DFT results

| Crystal | Symmetry | System | Method | Result | expt. |
|---|---|---|---|---|---|
| Au<sub>2</sub>O<sub>3</sub>I | R-3m | - | PBEsol | lattice constant a 6.719 Å; lattice constant c 15.60 Å; density 9.291 g/cm³; mean distance to the nearest neighbour 2.201 Å; shortest distance from O to its first shell of neighbours 2.029 Å; longest distance from O to its first shell of neighbours 2.245 Å | - |
| NiIn3 | Immm | - | PBEsol | lattice constant a 2.984 Å; lattice constant b 4.335 Å; lattice constant c 12.69 Å; density 8.155 g/cm³; mean distance to the nearest neighbour 2.688 Å; shortest distance from Ni to another atom 2.632 Å | - |
| InSbNi<sub>2</sub>O<sub>6</sub> | R3 | (0001) in-plane biaxial strain of -2% | PBEsol | lattice constant a 5.100 Å; lattice constant c 14.31 Å; density 6.955 g/cm³; mean distance to the nearest neighbour 2.002 Å; shortest distance from In to its first shell of neighbours 2.104 Å; longest distance from In to its first shell of neighbours 2.253 Å | unstrained InSbNi2O6 (ordered corundum derivative (Ni3TeO6 type), R3): a = 5.216, c = 14.014 Å (powder, hexagonal setting, quoted from earlier experiment) |
| TaS<sub>2</sub> | - | sheet | PBEsol | lattice constant a 3.296 Å; mean distance to the nearest neighbour 2.459 Å; height between the outermost atoms 3.113 Å; shortest distance from Ta to its first shell of neighbours 2.459 Å; longest distance from Ta to its first shell of neighbours 2.459 Å | - |
| La<sub>2</sub>GaAlO<sub>6</sub> | C2/m | (001) in-plane biaxial strain of +0.5% | LDA | lattice constant a 9.339 Å; lattice constant b 5.386 Å; lattice constant c 5.405 Å; density 7.080 g/cm³; mean distance to the nearest neighbour 1.996 Å; shortest distance from Al to its first shell of neighbours 1.888 Å | - |
| BiRu<sub>2</sub>AsO<sub>6</sub> | R3 | P = 3 GPa | PBEsol | lattice constant a 5.599 Å; lattice constant c 12.46 Å; density 8.575 g/cm³; mean distance to the nearest neighbour 2.036 Å; shortest distance from Bi to its first shell of neighbours 2.330 Å; longest distance from Bi to its first shell of neighbours 2.454 Å | - |
| Ba<sub>3</sub>Mn<sub>2</sub>O<sub>5</sub> | Immm | - | PBE+U | lattice constant a 3.796 Å; lattice constant b 4.201 Å; lattice constant c 21.98 Å | - |
| MgZnO2 | P-4m2 | at 4 GPa | PBEsol | lattice constant a 3.227 Å; lattice constant c 4.423 Å; density 4.387 g/cm³; mean distance to the nearest neighbour 1.952 Å; shortest distance from Mg to its first shell of neighbours 1.948 Å; longest distance from Mg to its first shell of neighbours 1.948 Å | - |
| PdNiGe | P3m1 | (0001) in-plane biaxial strain of +0.8% | PBE | lattice constant a 4.100 Å; lattice constant c 5.852 Å; density 9.267 g/cm³; mean distance to the nearest neighbour 2.441 Å; shortest distance from Pd to its first shell of neighbours 2.443 Å; longest distance from Pd to its first shell of neighbours 3.185 Å | unstrained PdNiGe (PbFCl type, P4/nmm): density = 9.74 g/cm³ (X-ray density, X-ray diffraction) |
| Mn5O8 | C2/m | - | PBEsol | lattice constant a 9.565 Å; lattice constant b 5.659 Å; lattice constant c 4.857 Å; density 5.152 g/cm³; mean distance to the nearest neighbour 1.886 Å; β of the conventional cell 99.12 ° | a = 10.325 Å (9 K, neutron powder diffraction, on the paper's own axes), density = 4.85 g/cm³ (monoclinic, 293 K) |
| four-layer hexagonal BaRuO<sub>3</sub> | - | (0001) in-plane biaxial strain of +3% | PBEsol | lattice constant a 5.874 Å; lattice constant c 9.290 Å; density 6.852 g/cm³; mean distance to the nearest neighbour 2.180 Å; shortest distance from O to its first shell of neighbours 1.997 Å; longest distance from O to its first shell of neighbours 2.003 Å | unstrained BaRuO3 (4-layer polytype, P63/mmc): a = 5.732, c = 9.506 Å (synchrotron X-ray powder diffraction) |
| SnSc<sub>2</sub>Te<sub>4</sub> | I-4m2 | P = 4 GPa | PBE | lattice constant a 5.906 Å; lattice constant c 11.69 Å; density 5.858 g/cm³; mean distance to the nearest neighbour 2.878 Å; mean distance from the Sc site to its 6 nearest neighbours 2.924 Å | - |